Fe₂CoGe (C2/m, No. 12) by DFT (LDA) → net magnetic moment 1.3 μB per atom [observed: Fe2CoGe (F-43m): saturation moment per atom = 1.25 μB (polycrystal, 5 K, SQUID magnetometry at 5 T)]
Cu₂CaSiS₃Se (Cm, No. 8) by WC → calculated smallest direct gap 1.656 eV
Zr₂CAs (R3m, No. 160) by TPSS → formation energy -1.1 eV per atom
Er2SbO2 (I4/mmm) by DFT-PBEsol → formation energy -2.6 eV per atom
InScO₃ (R32, No. 155) by DFT-PBEsol → bulk modulus 177 GPa
LiGaSSe (I2₁2₁2₁, No. 24), (010)-plane biaxial strain: -2% by DFT-PBEsol → calculated band gap 2.6 eV
KRbTeSe (P3m1) by DFT (r2SCAN) → mean electron effective mass 0.27 electron masses
Ba4PBiO (I4mm), +1.5% shear strain between [100] and [001] by hybrid DFT (HSE06) → mean distance to the nearest neighbour 2.894 Å, shortest distance from Ba to its first shell of neighbours 2.520 Å, longest distance from Ba to its first shell of neighbours 3.209 Å
YTi₂InC (P4/mmm, No. 123) by DFT-PBEsol → volume 17 Å³ per atom
Nb₄N₄S₃O (P1, No. 1) by MACE-MPA-0 (machine-learned potential) → elastic Debye temperature 378.5 K
MoPt2-type VPt₂ by hybrid DFT (HSE06) → lowest optical phonon at the zone centre (negative if imaginary) 110.4 cm⁻¹
YPdZnGe₂ (I4̄m2, No. 119) by MACE-MPA-0 (machine-learned potential) (remark: without LO-TO splitting) → highest zone-center phonon frequency 241 cm⁻¹
Sn₅Si₇ (Cm, No. 8), at 1.5 GPa by PET-OMAD-S (machine-learned potential) → volume 26 Å³ per atom
TiV2Cu (F-43m) by hybrid DFT (HSE06) → calculated band gap 0.0 eV
Cs₂Ac₂Se₃S (Pm, No. 6) by PET-OMat-S (machine-learned potential) → bulk modulus 29 GPa
Ba₂MnTeO₆ (Fm3̄m, No. 225), (001)-plane biaxial strain: +1.5% by PBE0 (remark: not the ground state; without LO-TO splitting) → highest zone-center phonon frequency 712 cm⁻¹